We ran rev-vdW-DF2 on AlB3N2As2 (space group Pmm2) (at 4 GPa) and found that its lattice constant a is 3.161 Å, its lattice constant b is 5.847 Å, its lattice constant c is 5.469 Å, its density is 3.897 g/cm³ and its mean distance to the nearest neighbour is 1.624 Å. When the barium strontium cobalt fluoride BaSr3Co4F16 (space group Cm) is calculated with PBE+U, the lattice constant a is 18.63 Å, the lattice constant b is 4.081 Å, the lattice constant c is 11.66 Å and the β of the conventional cell is 127.3 °. When GaSnB2 (space group R-3m) (at 7.5 GPa) is calculated with DFT-r2SCAN, the lattice constant a is 3.346 Å, the lattice constant c is 15.78 Å, the density is 6.839 g/cm³ and the mean distance to the nearest neighbour is 2.299 Å. We ran DFT-PBEsol on GeSb2Te4 (space group R-3m) (+1% biaxial strain parallel to (0001)) and found that its lattice constant a is 4.289 Å, its lattice constant c is 38.36 Å, its density is 6.739 g/cm³, its mean distance to the nearest neighbour is 2.991 Å, its shortest distance from Te to its first shell of neighbours is 2.943 Å and its longest distance from Te to its first shell of neighbours is 3.247 Å. In experiments on unstrained GeSb2Te4 (21-layer polytype, R-3m), a = 4.252, c = 41.13 Å (powder, X-ray diffraction). In experiments on unstrained GeSb2Te4 (stable, layered, R-3m), the density is 6.467 g/cm³ (calculated from lattice parameters). When HfPtSe4 (space group C2/m) (-1% biaxial strain in the (100) plane) is calculated with r2SCAN+D3(BJ), the lattice constant a is 13.54 Å, the lattice constant b is 3.683 Å, the lattice constant c is 6.139 Å, the density is 8.161 g/cm³, the mean distance to the nearest neighbour is 2.560 Å and the shortest distance from Se to its first shell of neighbours is 2.535 Å. When AlPS4 (space group P-42c) is calculated with PBE+D3(BJ), the lattice constant a is 5.682 Å, the density is 2.210 g/cm³, the mean distance to the nearest neighbour is 2.099 Å, the shortest distance from P to its first shell of neighbours is 2.067 Å and the longest distance from P to its first shell of neighbours is 2.067 Å. We ran DFT-PBE on intermetallic Y2Zr3Al3 (space group Amm2) and found that its lattice constant a is 5.007 Å, its lattice constant b is 6.511 Å, its lattice constant c is 11.07 Å, its density is 4.900 g/cm³, its mean distance to the nearest neighbour is 2.959 Å and its shortest distance from Al to its first shell of neighbours is 2.837 Å. We ran DFT-PBEsol on the lead tin titanium oxide Pb3Sn2TiO9 (space group Pm) (+1.6% biaxial strain parallel to (001)) and found that its lattice constant a is 4.184 Å, its lattice constant b is 4.093 Å, its lattice constant c is 11.93 Å, its density is 8.540 g/cm³, its mean distance to the nearest neighbour is 2.066 Å and its shortest distance from Pb to its first shell of neighbours is 2.376 Å. When MnPO4 (space group Pnma) is calculated with PBE+U, the lattice constant a is 8.612 Å, the lattice constant b is 6.661 Å and the lattice constant c is 4.817 Å. When the tungsten tin selenide WSnSe4 (space group P-6m2) is calculated with rev-vdW-DF2, the lattice constant a is 3.508 Å, the lattice constant c is 13.00 Å, the density is 7.411 g/cm³, the mean distance to the nearest neighbour is 2.658 Å, the shortest distance from Se to its first shell of neighbours is 2.591 Å and the longest distance from Se to its first shell of neighbours is 2.725 Å. When HfTi3O8 (space group Immm) is calculated with DFT-PBE, the lattice constant a is 6.629 Å, the lattice constant b is 6.669 Å, the lattice constant c is 12.14 Å, the density is 5.568 g/cm³ and the mean distance to the nearest neighbour is 1.971 Å. When Bi2Te2S (space group R-3m) (+1.2% biaxial strain parallel to (0001)) is calculated with PBE+D3(BJ), the lattice constant a is 4.298 Å, the lattice constant c is 28.98 Å, the density is 7.579 g/cm³, the mean distance to the nearest neighbour is 3.021 Å, the shortest distance from Te to its first shell of neighbours is 3.048 Å and the longest distance from Te to its first shell of neighbours is 3.048 Å. Experiment gives unstrained Bi2Te2S (tetradymite, R-3m) a = 4.238, c = 29.589 Å and a density of 7.5 g/cm³ (natural mineral). When Pt2GaSb (space group Pmn21) (-1.2% biaxial strain in the (001) plane) is calculated with DFT-PBEsol, the lattice constant a is 3.778 Å, the lattice constant b is 5.934 Å, the lattice constant c is 6.255 Å, the density is 13.77 g/cm³, the mean distance to the nearest neighbour is 2.572 Å and the shortest distance from Sb to its first shell of neighbours is 2.646 Å. When the lithium carbide LiC (space group Immm) (-1% biaxial strain parallel to (001)) is calculated with DFT-PBE, the lattice constant a is 3.592 Å, the lattice constant b is 4.782 Å, the lattice constant c is 5.387 Å, the density is 1.360 g/cm³, the mean distance to the nearest neighbour is 1.718 Å and the shortest distance from C to its first shell of neighbours is 1.257 Å. As measured, LiC (Immm) has a = 3.656, b = 4.834, c = 5.442 Å (single crystal, powder X-ray diffraction, on the paper's own axes). As measured, unstrained LiC (orthorhombic, Immm) has a density of 1.3 g/cm³. We ran DFT-PBE on rhombohedral BiFeO3 (space group R3c) (+0.5% biaxial strain in the (0001) plane) and found that its lattice constant a is 5.647 Å, its lattice constant c is 13.97 Å, its density is 8.082 g/cm³, its mean distance to the nearest neighbour is 2.028 Å, its shortest distance from Fe to its first shell of neighbours is 1.958 Å and its longest distance from Fe to its first shell of neighbours is 2.175 Å. Experimentally, unstrained BiFeO3 (rhombohedral R3c) has a density of 8.33 g/cm³ (powder, X-ray density, XRD Rietveld). Experimentally, unstrained BiFeO3 (rhombohedral, R3c) has a = 5.578, c = 13.862 Å (powder, XRD Rietveld). We ran DFT-r2SCAN on ordered CdS0.25Se0.75 (space group P3m1) and found that its lattice constant a is 4.295 Å, its lattice constant c is 14.01 Å, its density is 5.333 g/cm³ and its mean distance to the nearest neighbour is 2.612 Å.